Simulation summary

Formula	Space group	System	Theory	Remark	Result	measured
hexagonal W5N6	#193	-	MACE-MPA-0 (machine-learned potential)	-	formation energy -0.27 eV/atom	-
rhombohedral Cd2SeTe	#160	-	PBE	-	shear modulus (Hill average) 13.98 GPa; Young's modulus (Hill average) 37.48 GPa; elastic constant C11 61.35 GPa; elastic constant C12 29.18 GPa; elastic constant C13 26.10 GPa	-
trigonal Zn2SeS	#156	P3m1 ordering, 38% unlike pairs	PBE+D4	doubtful: it includes the strain energy of another functional's geometry	energy relative to the P3m1 order with 25% unlike pairs -1.238 meV/atom	-
AuSn2	Pbca	+0.75% biaxial strain in the (001) plane	PBE	-	lattice constant a 7.104 Å; lattice constant b 7.214 Å; lattice constant c 12.02 Å; density 9.365 g/cm³; mean distance to the nearest neighbour 2.803 Å; shortest distance from Au to its first shell of neighbours 2.802 Å	AuSn2 (Pbca): a = 6.909, b = 7.037, c = 11.789 Å (diffraction, on the paper's own axes); unstrained AuSn2 (ε, orthorhombic, Pbca): density 10.07 g/cm³
cubic CuPdNiGa	#216	at 5 gigapascals	PBE	-	lattice constant a 5.883 Å; density 9.732 g/cm³; mean distance to the nearest neighbour 2.548 Å; shortest distance from Ga to its first shell of neighbours 2.548 Å; longest distance from Ga to its first shell of neighbours 2.548 Å; change in volume -2.873 %	-
orthorhombic Mn3PtPdNi	#25	-	PBE	not the ground state	formation energy -0.18 eV/atom	-
tetragonal Ca2ScTaO6	#123	-	r²SCAN+D3(BJ)	-	formation energy -3.37 eV/atom	-
AlGa2N3	Imm2	-	MACE-MPA-0+D3(BJ) (machine-learned potential)	without LO-TO splitting	highest zone-center phonon frequency 703 cm-1	-
Re4S3Se4Te	Cm	-	r²SCAN+D3(BJ)	-	density 8.913 g/cm³; mean distance to the nearest neighbour 2.447 Å; lattice constant a 26.44 Å; lattice constant b 3.126 Å; lattice constant c 5.932 Å; β of the conventional cell 102.5 °	-
tetragonal HfAlC2	#123	-	PET-OMat-S (machine-learned potential)	-	elastic constant C44 106.2 GPa; Poisson's ratio (Hill average) 0.248; longitudinal speed of sound in a polycrystal 6.583 km/s; transverse speed of sound in a polycrystal 3.811 km/s; elastic Debye temperature 558.6 K	-
rhombohedral Pd4Se3S5	#146	+1.6% biaxial strain parallel to (0001), zero out-of-plane strain	r2SCAN	-	mean distance to the nearest neighbour 2.287 Å; shortest distance from Se to its first shell of neighbours 2.222 Å; longest distance from Se to its first shell of neighbours 2.222 Å	-
hexagonal TiMoAlC	#187	at 8 gigapascals	MACE-MPA-0 (machine-learned potential)	-	volume 13.0 Å³/atom	-
Ge8SSe7	Cm	-	optB88-vdW	-	hole mass (harmonic mean over directions) 0.379 m_e	-
monoclinic MgZnO2	#12	+2% axial strain in the [010] direction	PBEsol	-	static dielectric constant 18.1	-
hexagonal Sc2GaAlO6	#187	+1.6% axial strain in the [0001] direction	GW (G0W0 from PBEsol)	-	calculated band gap 5.10 eV	-
AgCrO2	C2/m	-	optB88-vdW	-	largest spin moment on one atom 2.557 μB	-
NbMo3S8	P-6m2	-3% biaxial strain in the (0001) plane	PBE+D3(BJ)	-	strain normal to the (0001) plane 1.014 %	-
monoclinic BaFePO5	#5	-	PBE+U	-	formation energy -2.68 eV/atom	-
rhombohedral InAlO3	#161	at the lattice parameters of GaAlO3	WC	-	calculated band gap 2.88 eV	-
ZnGeN2	R3m	+2.25% shear strain between [11-20] and [1-100]	revPBE+D3(BJ)	-	energy relative to the unstrained cell 1.385 meV/atom; shear stress 1.786 GPa	-
cubic BaSrFeBiSe6	#216	at 0.5 gigapascals	MACE-MPA-0 (machine-learned potential)	-	volume 28.5 Å³/atom	-
rhombohedral ZnAl	#166	(0001) plane strained biaxially by +3%	PBE+D3	-	lowest optical phonon at the zone centre (negative if imaginary) 107.7 cm⁻¹	-
tetragonal KBa4Sb3O	#140	-	MACE-MPA-0 (machine-learned potential)	-	volume 36.4 Å³/atom	-
tetragonal SnBi2S2Te2	#119	-	PBE	-	volume 30.5 Å³/atom	-
orthorhombic WMo	#65	(010) plane strained biaxially by -2%	r2SCAN	-	volume 15.5 Å³/atom	-
tetragonal Pb3Hf2TiO9	#123	at 12 gigapascals	MS2	-	volume 12.5 Å³/atom	-
Bh CoPt	P-6m2	-	LDA	-	density of states within about 0.2 eV of the Fermi level 0.984 states/eV per atom; mean Fermi velocity 3.734 10⁵ m/s; spin polarisation near the Fermi level -62.55 %; largest spin moment on one atom 1.916 μB	CoPt (P4/mmm): ordered moment 1.7 μB (powder, for Co, neutron diffraction)
trigonal Mg2GeO4	#164	-	MACE-MPA-0 (machine-learned potential)	without LO-TO splitting	highest zone-center phonon frequency 735 cm-1	Mg2GeO4 (Fd-3m): highest zone-centre phonon 777 cm⁻¹ (powder, Raman)
orthorhombic ScPb2NbO6	#25	-	LDA	doubtful	mean electron effective mass 0.91 m_e	-
cubic PbZrO3	#221	-	HSEsol	-	calculated smallest direct gap 3.369 eV	-
ScGe2SbS5	-	ultrathin sheet, under an in-plane biaxial strain of -1%	TPSS	doubtful	ionization energy 6.42 eV	-
monoclinic BaSrHfTiO6	#8	[001] axis strained by +2%, remaining dimensions unchanged	PBE	-	mean electron effective mass 0.73 m_e	-